Computed values

1. monoclinic Ca<sub>3</sub>Ni<sub>4</sub>Mn(SO<sub>4</sub>)<sub>8</sub> (C2/m, no. 12): r2SCAN+U formation energy from the elements -1.9 eV per atom
2. triclinic CaMg<sub>3</sub>Cd<sub>8</sub>Te<sub>12</sub> (P1, no. 1): HSEsol formation energy from the elements -0.7 eV per atom
3. L10 PdAg: r2SCAN formation energy from the elements -0.1 eV per atom
4. orthorhombic ScAsS (Pnma, no. 62): r2SCAN+rVV10 formation energy from the elements -1.6 eV per atom
5. MgCd3Se4 (P-43m): HSEsol formation energy from the elements -0.9 eV per atom
6. LiBa3Mg (Cmcm): PBEsol formation energy from the elements 0.0 eV per atom
7. full-Heusler Ru<sub>2</sub>CrSi: r2SCAN formation energy from the elements -0.5 eV per atom
8. hexagonal ThCl<sub>2</sub> (P6<sub>3</sub>/mmc, no. 194): r2SCAN+rVV10 formation energy from the elements -2.1 eV per atom
9. ScTeSe4 (C2/m): rev-vdW-DF2 formation energy from the elements -0.6 eV per atom
10. tetragonal LiCuO (I4/mmm, no. 139): HSE06 formation energy from the elements -1.3 eV per atom; vs measured: formation enthalpy = -391.1 kJ/mol (powder, 298 K, HCl solution calorimetry at room temperature)
11. InNb3O9 (P21): r2SCAN+rVV10 formation energy from the elements -2.7 eV per atom
12. CuIn3Sb2Te2 (Fmm2): HSE06+D3 formation energy from the elements -0.2 eV per atom
13. orthorhombic La<sub>4</sub>PdO<sub>8</sub> (Cmmm, no. 65): r2SCAN+U+rVV10 formation energy from the elements -3.0 eV per atom
14. tetragonal Be<sub>8</sub>Sn<sub>7</sub>SiAs<sub>16</sub> (I-4, no. 82): r2SCANh formation energy from the elements -0.3 eV per atom
15. hexagonal InS (P6<sub>3</sub>/mmc, no. 194): HSE06+D3 formation energy from the elements -0.6 eV per atom; vs measured: InS (Pnnm): formation enthalpy = -140.6 kJ/mol (298 K)
16. trigonal Rb<sub>3</sub>NaW<sub>2</sub>O<sub>8</sub> (P-3m1, no. 164): r2SCAN formation energy from the elements -2.4 eV per atom
17. SbPO4 (P21/m): vdW-DF-cx formation energy from the elements -1.9 eV per atom
18. LaO6SbSn (P312): HSE06 formation energy from the elements -2.2 eV per atom
19. tetragonal Zr<sub>5</sub>Au<sub>3</sub> (P4/mmm, no. 123): r2SCAN formation energy from the elements -0.5 eV per atom
20. orthorhombic CaZnSnS<sub>4</sub> (Fdd2, no. 43): r2SCAN formation energy from the elements -1.1 eV per atom
21. cubic U<sub>3</sub>Pt<sub>3</sub>Sn<sub>4</sub> (I-43d, no. 220): r2SCAN formation energy from the elements -0.7 eV per atom
22. rhombohedral Ge<sub>4</sub>As<sub>2</sub>Te<sub>7</sub> (R-3m, no. 166): r2SCAN+D4 formation energy from the elements 0.0 eV per atom
23. tetragonal TlAg<sub>7</sub>Zn<sub>16</sub>Ga<sub>8</sub>S<sub>32</sub> (I-42m, no. 121): r2SCANh formation energy from the elements -0.8 eV per atom
24. ZrNi2Si2 (I4/mmm): r2SCAN formation energy from the elements -0.8 eV per atom